First-principles data

Formula; Symmetry; System; Functional; V/N [Å³ per atom]; lab value
Ba₂SrScO₆; Fm3̄m; at 2 GPa; PBEsol; 16.1; -
GeSn3TeSe3; Imma; Imma order with 42% unlike pairs; PBEsol; 26.3; -
MoTaS₄; P6̄m2; uniaxial strain ε = -1.5% along [0001]; r2SCAN+rVV10; 18.6; -
ZrPd2NiSi4; Pm; +2.25% biaxial strain in the (100) plane; MACE-MPA-0 (machine-learned potential); 15.2; -
Hf₂CoCu₃Al₂; P3m1; -; PBEsol; 14.6; -
γ-gallium monoselenide; -; -; PET-OMat-S+D3(BJ) (machine-learned potential); 24.5; GaSe (P63/mmc): volume = 24.24 Å³/atom (diffraction)
CePtSi; I4₁md; -; rVV10+SOC; 21.4; -
C₈H₉NSe; P1̄; under biaxial strain of +1.5% in the (001) plane; PET-OMat-S+D3(BJ) (machine-learned potential); 10.2; -
Sr₃Ca₃SeTeS₄; C2; -; HSE06; 27.4; -
TiRuCu; I4mm; -; r2SCAN+rVV10; 13.7; -
In₇Pb₅; Pmm2; under biaxial strain of +0.75% in the (001) plane; r²SCAN; 28.8; -
Fe₃Rh₂PdNi₆; Pmm2; -; MACE-MPA-0 (machine-learned potential); 12.3; -